With PBEsol, we obtain for Hf1 O6 Sr2 Ta1 [No. 123] (remark: without LO-TO splitting) a top zone-centre optical mode of 793 cm⁻¹.
With PBEsol, we obtain for α-PbO2-type SnO₂ [No. 60] (-2% biaxial strain in the (010) plane) (remark: without LO-TO splitting) a top zone-centre optical mode of 731 cm⁻¹. Experimentally, unstrained SnO2 (rutile, P42/mnm) has a highest zone-centre phonon of 776 cm⁻¹ (B2g Raman).
With PET-MAD-S 1.6 (machine-learned potential), we obtain for Ge3Si [P-4m2] (-3% biaxial strain in the (100) plane) (remark: without LO-TO splitting) a top zone-centre optical mode of 420 cm⁻¹.
With PBE, we obtain for strontiofluorite (SrF₂) (remark: doubtful; without LO-TO splitting) a top zone-centre optical mode of 266 cm⁻¹. Experimentally, it has a highest zone-centre phonon of 383 cm⁻¹ (fluorite, 300 K).
Calculations on ZrTiPd2Sn2 [P-4m2] (at 2 GPa) with PBE (remark: without LO-TO splitting) yield a top zone-centre optical mode of 220 cm⁻¹.
With GFN1-xTB (tight binding), we obtain for rock-salt InAs [Fm-3m] (remark: without LO-TO splitting) a top zone-centre optical mode of 207 cm⁻¹. Experiment gives InAs (zinc blende, F-43m) a highest zone-centre phonon of 218.7 cm⁻¹ (300 K, micro-Raman backscattering).
Calculations on Al4 As1 P2 Sb1 [No. 111] (-3.6% uniaxial strain along [110], other dimensions held) with MACE-MPA-0 (machine-learned potential) (remark: without LO-TO splitting) yield a top zone-centre optical mode of 404 cm⁻¹.
Calculations on Ag1 Cl2 Cu1 [No. 115] (at 1 GPa) with MACE-MPA-0 (machine-learned potential) (remark: without LO-TO splitting) yield a top zone-centre optical mode of 216 cm⁻¹.
With r²SCAN, we obtain for Cd1 Se1 Te1 Zn1 [No. 160] (remark: without LO-TO splitting) a top zone-centre optical mode of 204 cm⁻¹.
Calculations on a sheet of SnSe2 with PET-MAD-S 1.6 (machine-learned potential) (remark: without LO-TO splitting) yield a top zone-centre optical mode of 264 cm⁻¹.
With PBEsol, we obtain for matlockite (PbFCl) [P4/nmm] (remark: without LO-TO splitting) a top zone-centre optical mode of 286 cm⁻¹.
Calculations on Sn3S2Se4 [R3] (at 1.5 GPa) with PBE+D3(BJ) (remark: without LO-TO splitting) yield a top zone-centre optical mode of 297 cm⁻¹.
With PET-OMAD-S (machine-learned potential), we obtain for B2 NiAl [Pm-3m] (remark: without LO-TO splitting) a top zone-centre optical mode of 297 cm⁻¹.
With PET-OMAD-S (machine-learned potential), we obtain for Br6 Cs1 Li1 Pb2 [No. 123] (remark: without LO-TO splitting) a top zone-centre optical mode of 165 cm⁻¹.
Calculations on S4 Se4 Sn3 Ti1 [No. 156] with PET-OMAD-S+D3(BJ) (machine-learned potential) (remark: without LO-TO splitting) yield a top zone-centre optical mode of 346 cm⁻¹.
With MACE-MPA-0 (machine-learned potential), we obtain for an atomically thin sheet of ordered In₀.₅Ga₀.₅Se (+0.75% biaxial strain in its plane) (remark: without LO-TO splitting) a top zone-centre optical mode of 246 cm⁻¹.
With PET-OMat-S (machine-learned potential), we obtain for Ag2 Ce1 Mg4 Pt1 [No. 166] (remark: without LO-TO splitting) a top zone-centre optical mode of 243 cm⁻¹.
Calculations on L12 Fe₃Pt [No. 221] with PBEsol (remark: without LO-TO splitting) yield a top zone-centre optical mode of 283 cm⁻¹.
Calculations on Mo2 Nb1 [No. 164] (+3.6% biaxial strain in the (0001) plane, other dimensions held) with PBEsol (remark: without LO-TO splitting) yield a top zone-centre optical mode of 206 cm⁻¹.
Calculations on a sheet of In2TeSe (+2% uniaxial strain in its plane, at right angles to a shortest lattice vector, other dimensions held) with PBEsol (remark: without LO-TO splitting) yield a top zone-centre optical mode of 209 cm⁻¹.
Calculations on GeS [R3m] with LDA (remark: without LO-TO splitting) yield a top zone-centre optical mode of 137 cm⁻¹.
Calculations on Se1 Zn1 with PBE+D3(BJ) (remark: without LO-TO splitting) yield a top zone-centre optical mode of 209 cm⁻¹. As measured, Se1 Zn1 (F-43m) has a highest zone-centre phonon of 205 cm⁻¹ (zinc blende, powder, 300 K, Raman scattering).
Calculations on Ga2 S2 Se1 [No. 44] with PBE (remark: without LO-TO splitting) yield a top zone-centre optical mode of 331 cm⁻¹.
Calculations on Cr1 O6 Te1 [No. 6] with PBE+D3(BJ) (remark: without LO-TO splitting) yield a top zone-centre optical mode of 1034 cm⁻¹.
Calculations on Bi2 Li1 Na1 O6 [No. 146] (on the lattice of NaLiNb2O6) with PBE (remark: without LO-TO splitting) yield a top zone-centre optical mode of 661 cm⁻¹.
Calculations on ordered Si₁.₂₅Ge₁.₇₅P₄ [No. 1] with PET-OMAD-S (machine-learned potential) (remark: without LO-TO splitting) yield a top zone-centre optical mode of 502 cm⁻¹.
With LDA, we obtain for YAl3O6 [R3] (-1.2% uniaxial strain along [0001]) (remark: without LO-TO splitting) a top zone-centre optical mode of 770 cm⁻¹.
Calculations on B6 Ba1 [No. 221] with RPBE+D3 (remark: without LO-TO splitting) yield a top zone-centre optical mode of 1111 cm⁻¹.
Calculations on P1 Sc1 [No. 225] (on the lattice of ScAs) with r2SCAN+rVV10 (remark: without LO-TO splitting) yield a top zone-centre optical mode of 249 cm⁻¹.
Calculations on Ce1 Mg1 [No. 221] with PW91 (remark: without LO-TO splitting) yield a top zone-centre optical mode of 215 cm⁻¹.
Calculations on Al2 Cu1 [No. 164] (+2% biaxial strain in the (0001) plane) with LDA (remark: without LO-TO splitting) yield a top zone-centre optical mode of 347 cm⁻¹.
Calculations on Hf1 Se8 Ti1 Zr2 [No. 111] with PBE (remark: without LO-TO splitting) yield a top zone-centre optical mode of 249 cm⁻¹.